formula, space group, system, method, remark, result, experiment
Hf2ZrTiSe8, P1, -, HSE06+D3(BJ), -, calculated max. energy gap near EF 0.414 eV; calculated energy gap between occupied and unoccupied states 0.414 eV, -
tetragonal AISe, -, -, PBE0, -, calculated max. energy gap near EF 1.569 eV; calculated energy gap between occupied and unoccupied states 1.569 eV, band gap 1.2 eV
BaCaPb, Pnma, -, vdW-DF2, -, calculated max. energy gap near EF 0.299 eV; calculated energy gap between occupied and unoccupied states 0.299 eV, -
Sn2Ge5Se2Te5, Cm, "S-on-Se substitution (next to 6 Ge), 1 out of 6", DD-RSH-CAM, -, calculated max. energy gap near EF 0.578 eV; calculated energy gap between occupied and unoccupied states 0.578 eV, -
MgZn3Sn2O8, C2/m, -, HSE06, -, calculated max. energy gap near EF 3.062 eV; calculated energy gap between occupied and unoccupied states 3.062 eV, -
InSiTe3, P-31m, "Rh-on-Te substitution, dopant: Rh, 5.56%", HSE06+D3(BJ), -, calculated max. energy gap near EF 0.803 eV; calculated energy gap between occupied and unoccupied states 0.000 eV, -
AuCoO2, P63/mmc, -, LC-ωPBE, -, calculated max. energy gap near EF 5.766 eV; calculated energy gap between occupied and unoccupied states 5.766 eV, -
Ga2GeO5, Pnnm, -, LDA, -, calculated max. energy gap near EF 2.465 eV; calculated energy gap between occupied and unoccupied states 2.465 eV, -
calcia (CaO), P63/mmc, "P-on-O substitution, 1 out of 16", HSE06, -, calculated max. energy gap near EF 1.656 eV; calculated energy gap between occupied and unoccupied states 1.393 eV; total spin magnetic moment of the cell 1 μB; max. atomic spin moment ms 0.563 μB, undoped CaO (Fm-3m): band gap 7.03 eV
Cd4HgZn3Se8, P3m1, "Sb substituting for Se (site 4 of 8), 1 in 24", HSE06, "doubtful: a missing or small moment may come from starting with too little spin, or none", calculated max. energy gap near EF 0.685 eV; total spin magnetic moment of the cell 0.000 μB; max. atomic spin moment ms 0.000 μB, -
Ga8P7As, R3, -, HSE06, -, calculated max. energy gap near EF 0.696 eV; calculated energy gap between occupied and unoccupied states 0.696 eV, -
wurtzite gallium mononitride, -, "Sb-on-Ga substitution, 1 out of 18", HISS, -, calculated max. energy gap near EF 2.772 eV; calculated energy gap between occupied and unoccupied states 2.772 eV, "undoped GaN (hexagonal, P63mc): band gap 3.4 eV"
Ba4IrO6, R-3c, "Sb-on-Ir substitution, 1 out of 4", HSEsol, -, calculated max. energy gap near EF 2.223 eV; calculated energy gap between occupied and unoccupied states 0.330 eV; total spin magnetic moment of the cell 2 μB; max. atomic spin moment ms 0.998 μB, -
BeZn5S3Se3, Cm, "As-on-S substitution (site 2 of 3), 1 out of 9", r2SCANh, -, calculated max. energy gap near EF 2.117 eV; total spin magnetic moment of the cell 1 μB; max. atomic spin moment ms 0.272 μB, -
B3P2As, P3m1, "neutral P monovacancy (site 1 of 2), 24-atom simulation cell", N12, "doubtful: the cell, or its vacuum, may be too small for this result", calculated max. energy gap near EF 0.506 eV; calculated energy gap between occupied and unoccupied states 0.456 eV, -
In7AlP4As4, Cm, "Sb-on-P substitution (site 2 of 4), 1 out of 12", HSE06, -, calculated max. energy gap near EF 0.901 eV; calculated energy gap between occupied and unoccupied states 0.901 eV, -
Ge2Bi2Te5, R3m, "Mg-on-Bi substitution (site 1 of 2), dopant: Mg, 12.5%", rVV10, -, calculated max. energy gap near EF 0.418 eV; calculated energy gap between occupied and unoccupied states 0.000 eV, -
Ge8SSe6Te, Pm, "Bi-on-Ge substitution (site 1 of 8), 1 out of 16", HSE06, -, calculated max. energy gap near EF 0.864 eV; calculated energy gap between occupied and unoccupied states 0.000 eV, -
NaLiZnTe2, P3m1, "Rb substituting for Na, 1 in 9", HSE06, -, calculated max. energy gap near EF 1.736 eV; calculated energy gap between occupied and unoccupied states 1.736 eV, -
copper(II) metasilicate (CuSiO3), P21/m, -, rev-vdW-DF2, not the ground state, calculated max. energy gap near EF 1.557 eV; calculated energy gap between occupied and unoccupied states 0.289 eV, "CuSiO3 (dehydrated dioptase, R-3): band gap 3.52 eV (powder, 300 K, UV-VIS reflectance)"
coesite (silicon(IV) oxide), -, "Ir-on-Si substitution (site 2 of 2), 1 out of 8", HSE06, -, calculated max. energy gap near EF 2.370 eV; calculated energy gap between occupied and unoccupied states 2.370 eV; total spin magnetic moment of the cell 1 μB; max. atomic spin moment ms 0.497 μB, undoped SiO2 (amorphous): band gap 8.9 eV (approximate)
indium titanate (In2TiO5), Cmcm, -, r2SCAN+D3(BJ), -, calculated max. energy gap near EF 3.206 eV; calculated energy gap between occupied and unoccupied states 3.206 eV, -
LaCrF6, Fm-3m, "O-on-F substitution, 1 out of 24", PBEsol, -, calculated max. energy gap near EF 1.300 eV; calculated energy gap between occupied and unoccupied states 0.000 eV, -
SnGeBi2Se5, Cm, "Cu-on-Sn substitution, 1 out of 4", r2SCAN, -, calculated max. energy gap near EF 0.377 eV; calculated energy gap between occupied and unoccupied states 0.000 eV, -